* ditellurium chloride (space group C2/m): r2SCAN+rVV10 calculated band-gap energy 0.73 eV
* Sc4Ni7Si6 (space group Im-3m): DFT (PBE) mean atomic volume 13.8 Å³/atom
* Cs2Mn2VS4 (space group Ibam): r2SCAN+rVV10 E_form -1.28 eV atom⁻¹
* LiMnAs (space group P4/nmm): hybrid DFT (HSE06) mean atomic volume 18.8 Å³/atom [measured: volume = 18.72 Å³/atom (diffraction)]
* Rb2NiH2 (space group I4/mmm): DFT (r2SCAN) E_form 0.01 eV atom⁻¹
* KSnAs (space group P63mc): DFT (PBE) calculated density 3.95 g/cm3, cohesive energy 2.74 eV atom⁻¹
* zinc-blende boron phosphide: r2SCAN, on the structure from r2SCAN, of the electrons alone r2SCAN refractive index 2.957, Δn (r2SCAN) 0.000 [measured: refractive index = 3]
* BaSr3Co4O12 (space group P-1): r2SCAN+U E_form -1.87 eV atom⁻¹